Calculated properties

| formula | space group | functional | result | observed |
|---|---|---|---|---|
| Cu<sub>11</sub>Sr<sub>3</sub> | Immm | r2SCAN | mean Sr Bader volume 19.7 Å3; mean Cu Bader volume 17.6 Å3 | - |
| ZnNi<sub>2</sub>CoN | P4/mmm | r2SCAN | ρλ product along the least favorable axis 22.3 ×10⁻¹⁶ Ω m²; spin polarization P of the electric current 45 % | - |
| Fe<sub>4</sub>Ti<sub>2</sub>HfAs<sub>4</sub> | Pm | r2SCAN | E<sub>form</sub> -0.57 eV per atom | - |
| ZnBe<sub>4</sub>Pt<sub>5</sub> | P4/mmm | r2SCAN | NN Pt–Be separation 2.40 Å; NN Pt–Zn separation 2.72 Å | - |
| Al<sub>4</sub>GaNi<sub>2</sub> | R-3m | r2SCAN | width of the energy range where the principal components of Re ε differ in sign 0.00 eV; interband ε<sub>2</sub> averaged over 800–2500 nm 33 | - |
| MnZn<sub>2</sub>S<sub>3</sub> | Cc | r2SCAN | V<sub>zz</sub>(Mn) 0.35 ×10²¹ V/m²; EFG asymmetry (Mn) 0.63; Mn quadrupolar coupling constant C<sub>Q</sub> (absolute value) 2.79 MHz; Mn NQR frequency ν<sub>NQR</sub> (highest line) 0.785 MHz | - |
| Ag5MgS4 | Immm | r2SCAN | volume 19.3 A^3/atom | - |
| GeAs2 | Pbam | r²SCAN+rVV10 | mean atoms-in-molecules (AIM) charge on Ge 0.41 e; mean atoms-in-molecules (AIM) charge on As -0.20 e | - |
| V<sub>2</sub>TiSe<sub>4</sub> | C2/m | r2SCAN | net magnetization 0.00 Bohr magnetons per atom | - |
| SrV<sub>2</sub>P<sub>4</sub>O<sub>14</sub> | P-1 | r²SCAN+U shifted to the HSE06 gap | refractive index in the long-wavelength limit 1.69; electronic dielectric constant 2.85; refractive index n (λ = 589 nm) 1.71; long-wavelength birefringence 0.059; birefringence at 589 nm 0.068; reciprocal dispersive power 41 | - |
| Zr6MnAu2 | P-62m | r2SCAN | density of states at the Fermi level with spin-orbit coupling 0.96 per eV per atom | - |
| Ga<sub>4</sub>La<sub>9</sub> | I4/m | r2SCAN | NN La–Ga separation 3.09 Å | - |
| RhV<sub>2</sub>Ti | F-43m | r2SCAN | C<sub>abs</sub>/V of a small sphere in water (400–700 nm) 10 μm²/μm³; C<sub>abs</sub>/V of a small sphere in water (700–1350 nm) 3.7 μm²/μm³ | - |
| LaPdCuAl | R3m | r2SCAN | elastic stiffness constant C<sub>11</sub> 142 GPa; elastic stiffness constant C<sub>12</sub> 59.5 GPa; elastic stiffness constant C<sub>13</sub> 56.2 GPa; elastic stiffness constant C<sub>33</sub> 106 GPa; elastic stiffness constant C<sub>44</sub> 19.5 GPa; elastic stiffness constant C<sub>14</sub> -5.0 GPa | - |
| Ba<sub>7</sub>GeB<sub>6</sub>O<sub>18</sub> | R-3 | r2SCAN | energy spacing of the two uppermost valence bands 0.00 eV | - |
| ordered LiZrIrSn<sub>0.5</sub>Ge<sub>0.5</sub> | P-4m2 | r2SCAN | volume 16.1 A^3/atom | - |
| SnNi<sub>6</sub>Mg<sub>5</sub> | Cmmm | r2SCAN | magnitude of the Ni spin magnetic moment with spin-orbit coupling 0.24 μ_B; total m<sub>s</sub> (with SOC) 1.24 μB per formula unit | - |
| Pd<sub>4</sub>Ca<sub>3</sub>Si<sub>4</sub> | I-43m | r2SCAN | volume 19.5 A^3/atom | - |
| C<sub>6</sub>H<sub>4</sub>Cl<sub>2</sub>N<sub>2</sub>NiO | P2/c | r²SCAN+rVV10 | elastic stiffness constant C<sub>44</sub> 18.2 GPa; elastic stiffness constant C<sub>55</sub> 8.7 GPa; elastic stiffness constant C<sub>66</sub> 6.7 GPa; elastic stiffness constant C<sub>15</sub> -1.7 GPa; elastic stiffness constant C<sub>25</sub> -4.2 GPa; elastic stiffness constant C<sub>35</sub> -6.1 GPa | - |
| C<sub>3</sub>H<sub>5</sub>F<sub>5</sub>N<sub>2</sub>O<sub>2</sub>V<sub>2</sub> | P2<sub>1</sub> | r²SCAN+rVV10 | NN N–H separation 1.02 Å; NN C–H separation 1.07 Å; NN V–O separation 1.59 Å; NN H–F separation 1.76 Å; NN V–F separation 1.92 Å | - |
| Cs2NpBr4F2 | C2/m | r²SCAN+U | calculated band gap E<sub>g</sub> 2.14 eV | - |
| ordered Ta<sub>2</sub>Ge<sub>0.5</sub>Si<sub>0.5</sub>C | P-6m2 | r2SCAN | imaginary part of the interband dielectric function at 0.5 eV 35; imaginary part of the interband dielectric function at 0.75 eV 38; imaginary part of the interband dielectric function at 1 eV 38; imaginary part of the interband dielectric function at 1.25 eV 28; imaginary part of the interband dielectric function at 1.5 eV 25; imaginary part of the interband dielectric function at 2 eV 24 | - |
| Np<sub>2</sub>O<sub>5</sub> | C2/c | r2SCAN | distance to the convex hull 0.0 meV per atom; atomisation energy per atom 6.59 eV per atom; density 8.13 g/cm3; DFT+SOC formation energy -3.346 eV per atom | formation enthalpy = -2163 kJ/mol (at 298 K); Np2O5 (monoclinic, P21/c): density = 8.18 g/cm³ |
| Sr4PtAg | P4/mmm | r2SCAN | ρλ product along the least favorable axis 26.7 ×10⁻¹⁶ Ω m² | - |
| PtBaSi | P2<sub>1</sub>/c | r2SCAN | imaginary part of the interband dielectric function at 3 eV 8.3; imaginary part of the interband dielectric function at 5 eV 5.8 | - |
| ZnFeCaP | P4/nmm | r2SCAN | maximum integrated spin magnetization within an atomic sphere 2.29 μ_B | - |
| SnInNi<sub>2</sub> | Pmm2 | r2SCAN | plasma frequency 4.46 eV; RMS Fermi velocity 4.84 ×10⁵ m/s; ρλ 13.8 ×10⁻¹⁶ Ω m²; minimum unscreened plasma frequency 3.09 eV; largest intraband plasma frequency 6.33 eV; figure of merit ρλ along the optimal transport axis 7.91 ×10⁻¹⁶ Ω m² | - |
| FeH<sub>6</sub>P<sub>3</sub>O<sub>12</sub> | R-3c | r²SCAN+U shifted to the HSE06 gap | threshold energy for direct absorption of 1 per micrometer 4.40 eV; calculated offset of the absorption onset above the band gap 0.01 eV; threshold energy for direct absorption of 10 per micrometer 4.75 eV; 589 nm absorption coefficient due to k-conserving transitions 0.00 per μm; limiting efficiency of a 0.5-micrometre-thick solar cell based on the direct absorption spectrum 0.0 % | - |
| C<sub>25</sub>H<sub>20</sub>Cl<sub>4</sub>O<sub>8</sub>S<sub>4</sub>Si | I-4 | r²SCAN+rVV10 | m*<sub>DOS</sub> (electrons) 8.5 m₀; N<sub>c</sub> at 300 K 6.2e+20 cm^-3; energy offset of the second conduction band from the first 0.51 eV; m<sub>h</sub> 14 m₀; hole density-of-states effective mass 11 m₀; VB effective density of states at 300 K 9.1e+20 cm^-3 | - |
| InTiS2 | C2/m | r2SCAN | plasma frequency 4.07 eV; RMS Fermi velocity 5.05 ×10⁵ m/s; ρλ 16.3 ×10⁻¹⁶ Ω m²; minimum unscreened plasma frequency 1.92 eV; largest intraband plasma frequency 5.14 eV; figure of merit ρλ along the optimal transport axis 11.0 ×10⁻¹⁶ Ω m² | - |
| In<sub>2</sub>PtBa<sub>6</sub> | P2<sub>1</sub>/c | r2SCAN | E<sub>form</sub> -0.50 eV per atom | - |
| NH<sub>4</sub>NiGa<sub>2</sub>(PO<sub>4</sub>)<sub>3</sub>·2H<sub>2</sub>O | C2/c | r²SCAN+U | m*<sub>DOS</sub> (electrons) 17 m₀; N<sub>c</sub> at 300 K 1.7e+21 cm^-3; CB1–CB2 separation within the CBM spin channel 0.00 eV; separation between E<sub>c</sub>↑ and E<sub>c</sub>↓ 0.23 eV; m<sub>h</sub> 5.8 m₀; hole density-of-states effective mass 3.8 m₀ | - |